DFT results

Within PBEsol, PbSnSr2O6 (space group I4/m) (remark: doubtful) is found to have a hole mass (harmonic mean over directions) of 2.453 m_e.

Li2RhScO4 (space group P-3m1) was studied in HSE06, where its calculated smallest direct gap equals 3.256 eV.

SnHf4GeSi2O16 (space group P-4m2) (uniaxial ε_[001] = +1.6%, ε⊥ = 0) was studied in PBEsol, where its mean distance to the nearest neighbour equals 1.805 Å, its shortest distance from O to its first shell of neighbours equals 1.648 Å and its longest distance from O to its first shell of neighbours equals 2.414 Å.

Within r2SCAN, FePI (space group Pmn21) (uniaxial strain ∥ [010]: +2%) is found to have a volume of 18.4 Å³/atom.

Within PBE, CoW3Ge2Si6 (space group C2/m) is found to have a calculated band gap of 0.00 eV.

HfTa3C4 (space group Pm-3m) (on the lattice of Ta3NbC4) was studied in MACE-MPA-0 (machine-learned potential), where its bulk modulus equals 384 GPa.

Within PET-OMat-S (machine-learned potential), WTiC (space group P3m1) is found to have a lowest optical phonon at the zone centre (negative if imaginary) of 185.9 cm⁻¹.

Within PET-OMat-S (machine-learned potential), RbCuMnN2 (space group P-4m2) is found to have a volume of 16.6 Å³/atom.

LaSbN2Cl2 (space group Pmm2) (at the lattice parameters of LaSbN2Br2) was studied in PBE+D3(BJ), where its mean distance to the nearest neighbour equals 2.383 Å and its mean distance from the Cl site to its 2 nearest neighbours equals 2.750 Å.

Within PBEsol, an ultrathin sheet of bismuth sulfide (strained +1% along both in-plane axes) (remark: without LO-TO splitting) is found to have a top optical phonon of 287 cm-1.

tetragonal WO3 (space group P4/ncc) was studied in PBEsol (remark: doubtful: it includes the strain energy of another functional's geometry), where its energy of formation equals -2.18 eV/atom. Measurements on WO3 (monoclinic, P21/c) find a formation enthalpy of -842.7 kJ/mol (298 K).

Within PBEsol, Zn2MgO3 (space group P3m1) ((0001) plane strained biaxially by -2.4%) is found to have a volume of 11.6 Å³/atom.

Within GLLB-SC, rhombohedral barium titanate (uniaxial ε_[0001] = +1.6%, ε⊥ = 0) is found to have a calculated band gap of 4.56 eV. In experiments on unstrained BaTiO3 (perovskite, P4mm), the band gap is 3.3 eV (approximate).

CdMgTe2 (space group P3m1) was studied in PBE, where its energy of formation equals -0.66 eV/atom.

Within WC, niobium monosulfide (space group F-43m) is found to have a density of states within about 0.2 eV of the Fermi level of 1.222 states/eV per atom, a mean Fermi velocity of 3.937 10⁵ m/s and an energy relative to the P-6m2 structure of 705.5 meV/atom.

lanthanum tantalate (space group P2/c) was studied in SevenNet-0 (machine-learned potential), where its volume equals 14.1 Å³/atom. In the lab, LaTaO4 (Cmc21) shows a volume of 13.63 Å³/atom (diffraction).

Within r2SCAN, titanium monofluoride (space group Fm-3m) (at 10 gigapascals) is found to have a density of states within about 0.2 eV of the Fermi level of 0.977 states/eV per atom.

PbSc2SrO6 (space group P4/mmm) (at 2 gigapascals) was studied in r2SCAN, where its volume equals 13.7 Å³/atom.

Within PBE+D3, In2SeS (space group Pmn21) ((001) plane strained biaxially by +1.6%) is found to have a hole mass (harmonic mean over directions) of 0.619 m_e.

Within PBEsol, Cd6Se5Te (space group Cm) is found to have a mean electron mass of 0.05 m_e.

TaZnO3 (space group Pm-3m) was studied in WC, where its density of states within about 0.2 eV of the Fermi level equals 0.345 states/eV per atom.

Within PBE, Ta3NbP4 (space group Pm) (uniaxial strain ∥ [100]: +2.4%) is found to have a volume of 16.4 Å³/atom.

Ti3HfO8 (space group Cm) ((100) plane strained biaxially by +2%) was studied in PET-OMAD-S (machine-learned potential) (remark: doubtful), where its energy relative to the unstrained cell equals 6.650 meV/atom and its mean in-plane stress, positive in tension equals 4.281 GPa.

A sheet of ZrTe2 was studied in WC, where its density of states within about 0.2 eV of the Fermi level equals 0.330 states/eV per atom.